Simulation summary

Calculations on WMoSi4(100) surface in Cmmm, orthorhombic (film 9.0 angstroms in thickness) with SevenNet-l3i5 (machine-learned potential) yield a surface energy per unit area of 1.56 J m-2.
Calculations on the (11-20) surface of AuInSeTe in R3m (4.5 Å film) with DFT-PBE yield an average nearest-neighbour interatomic distance of 2.607 Å, a distance between the top and bottom atomic planes of the slab of 3.443 Å and a smallest interatomic separation of 2.586 Å.
Calculations on the (110) surface of CrZrN2 in P4/mmm (8.8 Å film) with PW91 yield a total magnetic moment per atom of 0.73 μ_B/atom.
With hybrid DFT (HSE06), we obtain for a sheet of Cr2AsPS8 (remark: doubtful: it includes the strain energy of another functional's geometry) a mixing energy relative to isostructural CrPS4 and CrAsS4 sheets of 2.300 meV/atom.
Calculations on a (001) film of YbSi (about 8 Å thick, with As for the outermost Si) with DFT-PBEsol yield an average nearest-neighbour interatomic distance of 2.714 Å, a separation of the outermost nuclei along the surface normal of 5.841 Å and a distance from a substituted site to the nearest host atom in the film of 2.438 Å.
With HSE06@PBE, we obtain for the (11-20) surface of InGaN2 in P3m1 (8.4 Å film) a calculated VBM–CBM gap of 1.70 eV. Experimentally, In0.5Ga0.5N (alloy, wurtzite, P63mc) has a band gap of 1.75 eV (film, 295 K, optical absorption).
With DFT-PBEsol, we obtain for In2Ga2Se3S in Fmm2, orthorhombic a mean atomic volume of 24.0 Å³/atom.
With HSE06@PBE, we obtain for a (110) film of PbSe (about 9 Å thick, with Mg for the outermost Pb) an electron affinity (EA) of 3.42 eV.
Calculations on the As_Se defect (next to 1 Mo and 2 Ta) in a sheet of TaMoSe4 (1/24 substitution) with DFT (r2SCAN) yield an average DOS within approximately ±0.4 eV of the Fermi level of 0.459 states/eV per atom.
With vdW-DF-C09, we obtain for a neutral O vacancy (site 4 of 4) in Ba3HfNb2O9 in P4/mmm (30-atom cell) an average DOS within approximately ±0.4 eV of the Fermi level of 0.323 states/eV per atom.
Calculations on CoNi6(100) surface in C2/m, monoclinic (film 5.0 angstroms in thickness) with vdW-DF yield a total magnetic moment per atom of 0.82 μ_B/atom.
With DFT-PBEsol, we obtain for the (110) surface of Mo in Im-3m (11.2 Å film) an electron work function of 4.61 eV. When it is measured, the work function is 4.95 eV ((110) face).